Nb4CrB6 (Cmmm); r2SCAN meta-GGA; D_calc: 7.022 g/cm^3; mean nearest-neighbour distance: 2.060 Å; lattice constant a: 3.123 Å; b lattice parameter: 22.52 Å; c: 3.285 Å; average nearest-neighbor distance at the 12-coordinate Cr site: 2.420 Å
Y6O3N2 (C2/m); r2SCAN meta-GGA; D_calc: 5.849 g/cm^3; mean nearest-neighbour distance: 2.368 Å; lattice constant a: 5.960 Å; b lattice parameter: 10.32 Å; c: 5.970 Å; conventional unit cell angle β: 109.5 deg
Li4CdP2 (R-3m); r2SCAN meta-GGA; D_calc: 2.525 g/cm^3; mean nearest-neighbour distance: 2.484 Å; lattice constant a: 4.353 Å; c: 24.30 Å; average nearest-neighbor distance at the 2-coordinate Cd site: 2.400 Å
TaVPt2Se8 (P-1); r2SCAN+rVV10; D_calc: 7.813 g/cm^3; mean nearest-neighbour distance: 2.532 Å; lattice constant a: 6.886 Å; b lattice parameter: 6.984 Å; c: 7.202 Å; average nearest-neighbor distance at the 6-coordinate Pt site: 2.525 Å
SiSbTe3 (Cm), Cm order with 63% unlike pairs; r2SCAN+rVV10; D_calc: 5.979 g/cm^3; mean nearest-neighbour distance: 2.811 Å; lattice constant a: 7.110 Å; b lattice parameter: 12.22 Å; c: 10.50 Å; conventional unit cell angle β: 103.3 deg
Fe2Ni9Si (P4/mmm); r2SCAN meta-GGA; D_calc: 8.628 g/cm^3; mean nearest-neighbour distance: 2.464 Å; lattice constant a: 3.501 Å; c: 10.49 Å; average nearest-neighbor distance at the 12-coordinate Si site: 2.460 Å
Sn3SSe5 (Cm); r2SCAN+rVV10; D_calc: 5.580 g/cm^3; mean nearest-neighbour distance: 2.668 Å; lattice constant a: 14.05 Å; b lattice parameter: 3.803 Å; c: 9.046 Å; conventional unit cell angle β: 105.4 deg
CsHgN3O6 (R3); HSE06 hybrid DFT; D_calc: 4.479 g/cm^3; mean nearest-neighbour distance: 1.535 Å; lattice constant a: 7.923 Å; c: 9.648 Å; average nearest-neighbor distance at the 6-coordinate Cs site: 3.246 Å [experimental value: a = 7.83 Å (powder X-ray diffraction)]